| Crystal | Symmetry | Case | Theory | Result | measured |
|---|---|---|---|---|---|
| rock-salt barium selenide | - | at 1 GPa | DFT-PBEsol | melting temperature 2261 K | BaSe (Fm-3m) at ambient pressure: melting point 2053 K |
| rock-salt rubidium bromide | - | - | DFT (r2SCAN) | melting temperature 842.4 K | melting point 965 K |
| sellaite (magnesium fluoride) | - | at 5 GPa | DFT (r2SCAN) | melting temperature 1773 K | MgF2 (sellaite, P42/mnm) at ambient pressure: melting point 1263 °C |
| rock-salt LiBr | Fm-3m | at 6 GPa | DFT (r2SCAN) | melting temperature 1635 K | LiBr (cubic, Fm-3m) at ambient pressure: melting point 547 °C |
| rock-salt barium telluride | Fm$\bar{3}$m, no. 225 | - | DFT (r2SCAN) | melting temperature 2106 K | melting point 1527 °C |
| potassium iodide | Fm$\bar{3}$m, no. 225 | - | DFT (r2SCAN) | melting temperature 841.4 K | melting point 680 °C |
| B1 rubidium chloride | - | - | DFT (r2SCAN) | melting temperature 907.8 K | melting point 998 K |
| chalcopyrite copper gallium telluride | - | - | DFT-PBEsol | melting temperature 857.2 K | melting point 1150 K (chalcopyrite) |
| rock-salt CaS | Fm-3m | at 2 GPa | DFT (r2SCAN) | melting temperature 2979 K | CaS (cubic, Fm-3m) at ambient pressure: melting point 2525 °C |
| rutile-type calcium bromide | P4$_2$/mnm, no. 136 | - | DFT (r2SCAN) | melting temperature 909.9 K | melting point 1015 K (CRC Handbook value) |
| CsCl-type MgRh | Pm$\bar{3}$m, no. 221 | - | DFT (r2SCAN) | melting temperature 1705 K; Hill-averaged Poisson ratio 0.283; longitudinal wave velocity of the polycrystalline aggregate 5.510 km/s; S-wave velocity of the polycrystalline material 3.031 km/s; Debye temperature Θ$_D$ from the average sound velocity 410.3 K | - |
| rhombohedral Sb | R-3m | at 1.5 GPa | DFT-PBEsol | melting temperature 744.2 K | Sb (R-3m) at ambient pressure: melting point 630.74 °C (silvery form) |
| galena (lead sulfide) | - | at 3 GPa | DFT (r2SCAN) | melting temperature 1615 K | PbS (galena, Fm-3m) at ambient pressure: melting point 1390 K |
| rock-salt tin telluride | - | - | DFT (r2SCAN) | melting temperature 957.4 K | melting point 1079 K (CRC Handbook value) |
| CsCl-type AlIr | - | - | DFT (r2SCAN) | melting temperature 2597 K | melting point 2393 K (phase-diagram study by thermal analysis) |
| calcium chloride | P4$_2$/mnm, no. 136 | - | DFT (r2SCAN) | melting temperature 957.1 K | melting point 1048 K (CRC Handbook value) |
| rock-salt PbTe | Fm-3m | at 0.5 GPa | DFT-PBEsol | melting temperature 1186 K | PbTe (Fm-3m) at ambient pressure: melting point 917 °C (maximum melting point) |
| thallium bismuth sulfide | R$\bar{3}$m, no. 166 | at 4 GPa | DFT (r2SCAN) | melting temperature 1278 K | TlBiS2 (R-3m) at ambient pressure: melting point 1013 K |
| antifluorite potassium selenide | Fm$\bar{3}$m, no. 225 | - | DFT (r2SCAN) | melting temperature 977.2 K | melting point 820 °C, or 1093 K |
| calcium oxide | - | at 3 GPa | DFT (r2SCAN) | melting temperature 3387 K | CaO (Fm-3m): melting point 2927 °C (adopted intermediate of three solar-furnace measurements, uncertainty 50 K) |
| zinc selenide | - | - | DFT (r2SCAN) | melting temperature 1626 K; Voigt–Reuss–Hill shear modulus 30.80 GPa; VRH-averaged elastic modulus E 79.94 GPa; C$_{11}$ 91.27 GPa; C$_{12}$ 53.14 GPa | melting point 1526 °C (cubic), shear modulus 29.1 GPa, Young's modulus 70 GPa (polycrystal, CVD), C11 80.96 GPa (cubic, single crystal, 298 K), C12 48.8 GPa (cubic, 293 K) |
| B1 lead selenide | - | - | DFT (r2SCAN) | melting temperature 1293 K | melting point 1065 °C (congruent, liquidus maximum at 50.005 at.% Se) |
| rock-salt silver bromide | Fm$\bar{3}$m, no. 225 | at 6 GPa | DFT (r2SCAN) | melting temperature 898.9 K | AgBr (rock-salt, Fm-3m) at ambient pressure: melting point 434 °C |
| potassium indium telluride (KInTe$_2$) | I4/mcm, no. 140 | - | DFT (r2SCAN) | melting temperature 880.8 K | - |
| B20 RuGe | P213 | - | DFT (r2SCAN) | melting temperature 1506 K | melting point 1783 K (differential thermal analysis) |
| chalcopyrite CuGaS2 | I-42d | - | DFT-PBEsol | melting temperature 1330 K | melting point 1513 K |
| potassium chloride | - | at 3 GPa | DFT (r2SCAN) | melting temperature 1269 K | KCl (rock-salt, Fm-3m) at ambient pressure: melting point 1043 K |
| thallium bismuth selenide | R$\bar{3}$m, no. 166 | at 3 GPa | DFT (r2SCAN) | melting temperature 1214 K | TlBiSe2 (R-3m) at ambient pressure: melting point 995 K (Tl2Se-Bi2Se3 phase diagram) |
| ZnTe | F-43m | - | DFT (r2SCAN) | melting temperature 1462 K | melting point 1568 K (sphalerite) |
| indium(I) chloride | Cmcm, no. 63 | - | DFT (r2SCAN) | melting temperature 371.7 K | melting point 498 K |
| sodium chloride | - | - | DFT (r2SCAN) | melting temperature 1054 K | melting point 1074 K (CRC Handbook value) |
| rock-salt cesium chloride | - | at 2 GPa | DFT (r2SCAN) | melting temperature 941.6 K | CsCl (β, NaCl type, Fm-3m) at ambient pressure: melting point 646 °C |